{"formula": "Pb7O4(BO3)Br3", "sg": "C2/c", "case": "on the r2SCAN structure", "xc": "CAM-B3LYP", "calculated E_gap [eV]": 5.56}
{"formula": "brucite magnesium hydroxide", "sg": "P-3m1", "xc": "r²SCAN+rVV10, harmonic", "remark": "without LO-TO splitting", "top zone-centre optical mode [1/cm]": 3824, "measured": "highest zone-centre phonon = 3698 cm⁻¹ (brucite, A2u O-H stretching mode, IR-active)"}
{"formula": "rock salt calcium sulfide", "xc": "B3LYP", "unit-cell parameter a [Å]": 5.756, "measured": "a = 5.683 Å (cubic)"}
{"formula": "inverse spinel cobalt ferrite", "sg": "Imma", "xc": "GGA-PBEsol", "B_0 [GPa]": 184, "measured": "CoFe2O4 (Fd-3m): bulk modulus = 185.7 GPa (single crystal, from measured single-crystal elastic constants)"}
{"formula": "argutite (germanium dioxide)", "xc": "vdW-DF3-opt2", "unit-cell parameter a [Å]": 4.441, "unit cell dimension c [Å]": 2.897, "measured": "a = 4.4, c = 2.9 Å (tetragonal)"}
{"formula": "ZnSO4·7H2O", "sg": "P212121", "xc": "r²SCAN", "single-crystal elastic constant C44 [GPa]": 11.8, "single-crystal elastic constant C66 [GPa]": 19.0}
{"formula": "niobium pentabromide (NbBr₅)", "sg": "P-1", "xc": "HSE", "calculated E_gap [eV]": 2.71, "measured": "NbBr5 (phase not stated): band gap = 2.0 eV"}
{"formula": "NiO", "sg": "Fm-3m", "xc": "HSEsol", "static k value": 11.8, "measured": "static permittivity = 11.9 (bulk)"}
{"formula": "spinel mercury chromium sulfide", "xc": "optB86b-vdW", "remark": "without LO-TO splitting", "top zone-centre optical mode [1/cm]": 371}
{"formula": "α-lanthanum", "xc": "revTPSS", "total magnetic moment per atom [Bohr magnetons per atom]": 0.00}
{"formula": "dithallium tritelluride (Tl₂Te₃)", "sg": "Cc", "xc": "BLYP", "remark": "it relaxed far from the starting structure", "formation energy from the elements [eV per atom]": -0.22, "measured": "Tl2Te3 (C2/c): formation enthalpy = -90.2 kJ/mol (at 298 K, by electromotive force measurements)"}
{"formula": "SrHI3O9", "sg": "P21/c", "case": "on the r2SCAN structure", "xc": "HSE", "calculated E_gap [eV]": 4.56}
{"formula": "wurtzite aluminum nitride", "sg": "P6₃mc", "xc": "HSE", "remark": "the highest of several in any direction", "long-wavelength LO phonon frequency ω_LO [1/cm]": 930, "measured": "zone-centre LO phonon = 909.8 cm⁻¹ (wurtzite)"}
{"formula": "orthorhombic tin selenide", "sg": "Pnma", "xc": "r²SCANh", "B_0 [GPa]": 24, "measured": "bulk modulus = 39.8 GPa (GeS-type orthorhombic (Phase I), powder, 300 K, EOS fit to synchrotron XRD P-V data)"}
{"formula": "In4Se3", "sg": "Pnnm", "xc": "optB86b-vdW", "formation energy from the elements [eV per atom]": -0.43}
{"formula": "zabuyelite (Li2CO3)", "sg": "C2/c", "xc": "HSEsol", "calculated E_gap [eV]": 7.22, "measured": "optical gap = 7.5 eV (roughly, between 7.1 and 7.6 eV by the onset's assumed shape, at 295 K, by reflection electron energy loss spectroscopy)"}
{"formula": "chromium(II) chloride (CrCl₂)", "sg": "Pnnm", "xc": "r²SCAN-L", "Cr spin moment [Bohr magnetons]": 3.35, "measured": "ordered moment = 3.68 μB (for Cr, 4.2 K)"}
{"formula": "Mg10Si3O14(OH)4", "sg": "Pnn2", "xc": "revTPSS", "effective isotropic shear modulus μ [GPa]": 93.2, "polycrystalline elastic modulus E [GPa]": 230, "Poisson's ratio (polycrystalline average)": 0.235, "single-crystal elastic constant C11 [GPa]": 265, "single-crystal elastic constant C12 [GPa]": 68.2, "single-crystal elastic constant C13 [GPa]": 91.2, "measured": "Mg10Si3O14(OH)4 (superhydrous B, Pnnm): shear modulus = 96.99 GPa (Hill average of single-crystal elastic constants), Poisson's ratio = 0.24 (Hill average of single-crystal elastic constants)"}
{"formula": "mercurous fluoride (HgF)", "sg": "I4/mmm", "xc": "rVV10", "volume [A^3/atom]": 19.0, "measured": "volume = 18.25 Å³/atom (diffraction)"}
{"formula": "hcp Y", "sg": "P63/mmc", "xc": "PBE+D3", "unit-cell parameter a [Å]": 3.606, "unit cell dimension c [Å]": 5.597, "measured": "a = 3.647 Å"}
{"formula": "zirconium tetrachloride (ZrCl₄)", "sg": "P2/c", "xc": "revPBE", "remark": "it relaxed far from the starting structure", "formation energy from the elements [eV per atom]": -1.81, "measured": "formation enthalpy = -230 kcal/mol (298 K)"}
{"formula": "tetragonal platinum(II) sulfide", "xc": "HSE06, corrected for spin-orbit coupling", "calculated E_gap [eV]": 1.52, "measured": "optical gap = 0.8 eV (300 K, direct)"}
{"formula": "Ba₂Cu₃O₄Cl₂", "sg": "I4/mmm", "xc": "r²SCAN0", "unit-cell parameter a [Å]": 5.490, "unit cell dimension c [Å]": 13.991, "measured": "a = 5.519, c = 13.834 Å (single crystal, single-crystal X-ray diffraction)"}
{"formula": "TaCl3", "sg": "C2/m", "xc": "vdW-DF2", "total magnetic moment per atom [Bohr magnetons per atom]": 0.00}